Simulation summary

Formula	Symmetry	measured	Theory	Remark	Result
tetragonal germanium monoarsenide	-	-	GAM	-	atomic volume 22 A^3/atom
B2Ir2Y	Fddd, orthorhombic	volume = 14.40 Å³/atom (diffraction)	MACE-MPA-0 (machine-learned potential)	doubtful: it relaxed to a cell whose proportions differ from the given one's by over 8%	atomic volume 15 A^3/atom
Mg2PbS3	P-3m1, trigonal	-	GGA-PBEsol	-	Debye temperature ΘD from the average sound velocity 353.6 K
HfPt2S5Se	P3m1	-	HSE06+D3(BJ)	-	formation energy from the elements -0.9 eV per atom
BaCuZnIn	R3m	-	GGA-PBEsol	-	atomic volume 25 A^3/atom
AuNaS2	C2/m, monoclinic	-	GGA-PBEsol	-	formation energy from the elements -0.5 eV per atom
Ge3N8SnZn4	P1, triclinic	-	GGA-PBEsol	-	hole effective mass (harmonic mean over directions) 0.418 m₀; polycrystalline shear modulus in the Voigt-Reuss-Hill approximation 88.08 GPa; Young's modulus (Voigt–Reuss–Hill average) 225.3 GPa; maximum zone-centre phonon frequency ω_max of the modelled cell 737.6 cm-1; formation energy referenced to the Pna21 phases of ZnGeN2 and ZnSnN2 10.28 meV/atom; Poisson's ratio (Hill) 0.279
BCa2Ir	R3m, rhombohedral	-	r²SCAN	-	formation energy from the elements -0.5 eV per atom